Computed values

Within PBEsol+D3(BJ), Al2BaBi2O7 (#155) (-3% uniaxial strain along [0001]) is found to have a calculated band gap of 3.31 eV. IrSiTa (#62) was studied in HSE, where its calculated band gap equals 0.00 eV. Cd2Fe3Sn (#123) was studied in HSE, where its calculated band gap equals 0.00 eV. AgScSe2 (#164) (+2.25% biaxial strain in the (10-10) plane, other dimensions held) was studied in HSE12, where its calculated band gap equals 1.98 eV. Within LDA, C15H10O2 (#2) (at 1 GPa) is found to have a calculated band gap of 1.44 eV. O6RuSr2Zr (#225) was studied in mTASK, where its calculated band gap equals 0.00 eV. In2Al2NP3 (P3m1) was studied in GGA-PBEsol, where its calculated band gap equals 0.00 eV. Within evGW0@r²SCAN, wolframite-type nickel molybdate (#13) (-3% biaxial strain in the (001) plane) is found to have a calculated band gap of 2.85 eV. In the lab, unstrained NiMoO4 (P2/c) shows a band gap of 1.7 eV (polycrystal, 295 K, optical reflectance edge). Within PBEsol+D3, C6H18N8O6S2 (#2) (-3.6% biaxial strain in the (001) plane) is found to have a calculated band gap of 2.92 eV. IO6ScSn (#149) was studied in HSE, where its calculated band gap equals 2.20 eV. Cr5V3 (#123) (-1% biaxial strain in the (110) plane) was studied in optB86b-vdW, where its calculated band gap equals 0.00 eV. Within HSE06+D3, SiCl3At (Pmn21) is found to have a calculated band gap of 4.74 eV. C6H8B2Te4 (#2) (at 1 GPa) was studied in DSH, where its calculated band gap equals 2.64 eV. SSeW (#187) (-1% biaxial strain in the (0001) plane) was studied in rev-vdW-DF2, where its calculated band gap equals 0.98 eV. Measurements on SSeW (P3m1) find an optical gap of 1.9 eV (film, 1 layer, 0 K, photoluminescence). Within MN12-SX, BaGeO6Te (#188) is found to have a calculated band gap of 4.98 eV. Mn16SnGe (C2/m) was studied in HSE, where its calculated band gap equals 0.00 eV.